First-principles data

## InGa2P2As (Cm), (010) surface, 8.0 Å film
vdW-DF results
calculated band-gap energy: 1.38 eV

## greenockite (CdS), (11$\bar{2}$0)-oriented surface, film 8.4 angstroms in thickness
HSE06 hybrid DFT results
calculated band-gap energy: 2.84 eV
experiment: bulk CdS (P63mc): band gap 2.42 eV